DFT results

With HSE12s, we obtain for DyIr2Si2 (I4/mmm) a density of states within about 0.4 eV of the Fermi energy of 0.241 states/eV per atom, a spin polarization P close to the Fermi level of 1.53 % and a max. atomic spin moment m_s of 5.070 μB. When DyIr2Si2 (I4/mmm) is measured, the ordered moment is 10 μB (for Dy, neutron diffraction and Mössbauer study).

Calculations on the (110) surface of ScPdCuSn (F-43m) (t_film = 9.1 Å) with r²SCAN yield an avg. NN distance r_NN of 2.700 Å, an extent of the slab's atomic coordinates along the surface normal of 7.878 Å and a minimum interatomic distance of 2.675 Å.

Calculations on the (010) surface of RuPtO4 (P21/c) (t_film = 4.5 Å) with r²SCAN yield a density of states within about 0.2 eV of the Fermi energy of 0.696 states/eV per atom.

Calculations on the (10-10) surface of Pd3In (P63/mmc) (9.8 Å film) with HSE (remark: doubtful) yield a density of states within about 0.2 eV of the Fermi energy of 0.268 states/eV per atom.

With vdW-DF-cx, we obtain for the (11-20) surface of Mn2ZnO6 (P-31m) (t_film = 9.6 Å) (remark: doubtful: it includes the strain energy of another functional's geometry) an E_surf of 1.1 J/m^2.

With MGGAC, we obtain for SrNi2Sb2 (P4/nmm) a density of states within about 0.2 eV of the Fermi energy of 0.597 states/eV per atom.

Calculations on the (010) surface of calcium zirconium trioxide (Cmcm) (t_film = 5.2 Å) with HISS yield a computed lowest direct bandgap of 3.398 eV.

With r²SCAN, we obtain for a nanosheet of ScSiSe3 a CBM depth below vacuum of 4.9 eV.

Calculations on Zr substituting for Ta in beta-TaNO (P21/c) (1 in 8) with r²SCAN yield an energy of substitution of 0.6 eV.

With HSE, we obtain for a neutral N vacancy defect (site 2 of 2) in Ti3CN2 (P4/nmm) (supercell size: 48 atoms, reference: pure elements) (remark: doubtful: it includes the strain energy of another functional's geometry) an E_form of 2.7 eV.

With r²SCAN, we obtain for the (100) surface of TiMnSb (Pnma) (t_film = 13.4 Å) (remark: doubtful) an avg. NN distance r_NN of 2.660 Å, an extent of the slab's atomic coordinates along the surface normal of 11.64 Å and a minimum interatomic distance of 2.533 Å.

Calculations on the (100) surface of CsCuF3 (I4/mcm) (t_film = 9.7 Å) with GGA-PBEsol yield an electron work function of 5.8 eV.

Calculations on substitutional Zr on the Ta site in Ti3TaIn2C2 (P3m1) (site fraction 1/4) with HSE (remark: doubtful: it includes the strain energy of another functional's geometry) yield an energy of substitution of -0.2 eV.

Calculations on substitutional Ag on the Pt site in La4Pt (I4/m) (site fraction 1/5) with HSE yield an energy of substitution of 1.9 eV.

With HSE, we obtain for the (100) surface of FrAuI2Cl (I4/mmm) (t_film = 4.1 Å) an avg. NN distance r_NN of 2.805 Å, an extent of the slab's atomic coordinates along the surface normal of 3.749 Å and a minimum interatomic distance of 2.271 Å.

Calculations on 1T-PtS2 (P-3m1) with rev-vdW-DF2 yield a mean atomic volume of 18 Å3/atom. Measurements on it find a volume of 18.26 Å³/atom (diffraction).

Calculations on substitutional Re on the Ir site in A15 Nb3Ir (site fraction 1/8) with HSE (remark: doubtful) yield an energy of substitution of 1.1 eV.

With PBEsol+SOC, we obtain for substitutional N on the O site in NaLiSeO4 (I-4) (x_N = 25%) a net μ_spin per cell of 1 μB, a max. atomic spin moment m_s of 0.548 μB and a maximum absolute m_orb over all atomic sites of 0.002 μB.

With r²SCAN, we obtain for chalcopyrite CdGeP2 (I-42d) a unit cell dimension a of 5.760 Å and a c of 10.83 Å. Experimentally, CdGeP2 (I-42d) has a = 5.738, c = 10.765 Å (chalcopyrite, single crystal, X-ray diffraction).

Calculations on the (11-20) surface of Ta2CN (P-6m2) (t_film = 4.5 Å) with GGA-PBEsol yield an electron work function of 4.2 eV.

Calculations on a neutral Ni-on-Mg antisite (6-fold site) in Mg3Ni4P4 (C2/m) (33-atom cell) with SOGGA yield a density of states within about 0.4 eV of the Fermi energy of 0.439 states/eV per atom.

Calculations on the (110) surface of NbWMo (C2/m) (t_film = 7.8 Å) with HISS+SOC yield an electron work function of 4.0 eV.

Calculations on the (110) surface of strontium fluorotitanate (Fm-3m) (t_film = 9.1 Å) with HISS (remark: doubtful: it includes the strain energy of another functional's geometry) yield an E_surf of 0.5 J/m^2.

Calculations on the (11-20) surface of BaSrPt (P3m1) (t_film = 8.8 Å) with r²SCAN yield an avg. NN distance r_NN of 2.942 Å, an extent of the slab's atomic coordinates along the surface normal of 6.908 Å and a minimum interatomic distance of 2.906 Å.

Calculations on a sheet of CdZn2Se3 with GGA-PBEsol yield an ionisation energy of 5.9 eV.

Calculations on substitutional Sb on the Si site (site 3 of 3) in ordered Ge1.5Si1.5C2 (C2) (site fraction 1/15) with r²SCAN+SOC yield a density of states within about 0.4 eV of the Fermi energy of 0.106 states/eV per atom.

With GGA-PBEsol, we obtain for In substituting for Si (site 2 of 5) in SnSi5C6 (Cm) (1 in 15) an energy of substitution of 3.3 eV.

With HSE, we obtain for Ca2La2AlGaS8 (Pm) a mean atomic volume of 24 Å3/atom.

With GGA-PBEsol, we obtain for a thin film exposing the (001) face of TbScGe (~8 Å thick, outermost Tb replaced by Lu) an avg. NN distance r_NN of 2.942 Å, a thickness d from the bottommost to the topmost atom of 5.055 Å and a substituent–host nearest-neighbor distance in the film of 3.002 Å.

With r²SCAN, we obtain for the (010) surface of CaRuGa2 (Pnma) (t_film = 10.2 Å) an E_surf of 1.1 J/m^2.

Calculations on BeHg3S4 (I-42m) with PET-OMat-S (machine-learned potential) yield a polycrystalline shear modulus in the Voigt-Reuss-Hill approximation of 24.09 GPa, an E_Hill of 63.51 GPa, a stiffness matrix element C11 of 78.57 GPa, a stiffness matrix element C12 of 47.50 GPa, a stiffness matrix element C13 of 48.60 GPa and a stiffness matrix element C33 of 77.09 GPa.

Calculations on substitutional Sc on the Ni site in fluorite-type nickel disilicide (site fraction 1/8) with r²SCAN yield an energy of substitution of 2.7 eV.